First-principles data

When InOF (Fddd) is measured, the volume is 12.48 Å³/atom (diffraction). InOF (indium oxyfluoride) (No. 186) was studied in r2SCAN+rVV10, where its mean atomic volume equals 12.1 Å³ per atom.

Within DFT (r2SCAN), LiReO4 (lithium perrhenate) (No. 2) is found to have a mean atomic volume of 13.5 Å³ per atom.

HgBe7Te8 (P-42m) was studied in DFT (r2SCAN), where its mean atomic volume equals 24.1 Å³ per atom.

Within DFT (r2SCAN), Yb3AsN (No. 221) is found to have a mean atomic volume of 20.3 Å³ per atom.